{"formula": "Ca2LaNbO6", "sg": "R3", "case": "P substituting for O (next to 2 Ca, 1 La and 1 Nb), 1 in 18", "xc": "optB88-vdW", "remark": "doubtful: it includes the strain energy of another functional's geometry", "ΔE_sub [eV]": 6.88}
{"formula": "SrSeO₃", "sg": "P2₁/m, no. 11", "case": "(001)-oriented surface, 12.5 Å thick", "xc": "PBEsol+D3(BJ)", "electron affinity [eV]": 1.88}
{"formula": "Y2PtNiC", "sg": "P4/mmm", "xc": "DFT-LDA", "DOS within ~0.4 eV of EF [states/eV per atom]": 0.504}
{"formula": "CdSn4Te5", "sg": "I4/mmm", "case": "neutral Te vacancy (next to 1 Cd and 5 Sn), 50-atom cell, from the pure elements", "xc": "HSE06 hybrid DFT", "remark": "doubtful: it includes the strain energy of another functional's geometry", "formation energy [eV]": 2.26}
{"formula": "Ca₅Ag₄Zn", "case": "(101) slab, t_film ≈ 7 Å, surface ∥ parent {510}_cubic, outermost Ag → Cu", "xc": "HISS+SOC", "calculated band gap Eg [eV]": 0.00}
{"formula": "Pd₂Au₂Bi", "case": "(100) slab, ca. 14 Å thick, in the ordered crystal's own setting, outermost Au sites occupied by Pt", "xc": "WC", "calculated band gap Eg [eV]": 0.00}
{"formula": "La₂Pd₆Al", "case": "(10-10) slab, ca. 10 Å thick, in the ordered crystal's own setting, outermost La sites occupied by Lu", "xc": "r2SCAN meta-GGA", "WF [eV]": 3.75}
{"formula": "Ba₂In₂O₅", "sg": "Pmm2, no. 25", "case": "neutral H interstitial defect (Hᵢ), 36-atom simulation cell", "xc": "GGA-PBEsol", "net spin magnetisation per cell [μB]": 0.926, "largest local magnetic moment (spin contribution) [μB]": 0.125}
{"formula": "alpha-PbO2-type MgF₂", "case": "(010)-oriented surface, 11.1 Å thick", "xc": "r2SCAN meta-GGA", "E_vac − E_VBM [eV]": 9.03}
{"formula": "stannite Cu₂HgGeS₄", "sg": "I-42m, no. 121", "xc": "SCAN", "strong-absorption edge at α = 10 × 10⁴ cm⁻¹ [eV]": 1.595, "optical reflectance for 589 nm light [%]": 28.59, "refractive index at 589 nm": 2.986, "imaginary refractive index (589 nm)": 0.915, "refractive index at 193 nm": 2.123, "imaginary refractive index (193 nm)": 1.404}
{"formula": "Y₂Ni₄GaGe₃", "sg": "P-4m2, no. 115", "xc": "GGA-PBEsol", "DOS within ~0.4 eV of EF [states/eV per atom]": 0.598}
{"formula": "ordered MoSe₁.₅Te₀.₅", "sg": "P2/m, no. 10", "case": "nanosheet, number of layers: 3", "xc": "rev-vdW-DF2", "calculated band gap Eg [eV]": 0.74, "experiment": "MoSe1.5Te0.5 (alloy, P63/mmc): optical gap = 1.42 eV (1 layer, photoluminescence peak)"}
{"formula": "TiMo₈", "sg": "C2/m, no. 12", "case": "(100)-oriented surface, 6.0 Å thick", "xc": "HSE06 hybrid DFT", "remark": "doubtful: it includes the strain energy of another functional's geometry", "surface energy [J/m²]": 3.52}
{"formula": "InGaPAs", "sg": "Pmm2, no. 25", "case": "(010)-oriented surface, 18.3 Å thick", "xc": "HISS", "E_vac − E_VBM [eV]": 5.51}
{"formula": "NbRu₂Fe", "sg": "P4/mmm, no. 123", "case": "(110)-oriented surface, 6.6 Å thick", "xc": "LDA (VWN)", "remark": "doubtful: it includes the strain energy of another functional's geometry", "surface energy [J/m²]": 2.64}
{"formula": "TiGaAl", "sg": "I41/amd", "case": "(001) surface, 6.0 Å film", "xc": "r2SCAN meta-GGA", "average nearest-neighbour interatomic distance [Å]": 2.715, "slab thickness d between the centres of the outermost atoms [Å]": 4.283, "shortest nearest-neighbor distance [Å]": 2.671}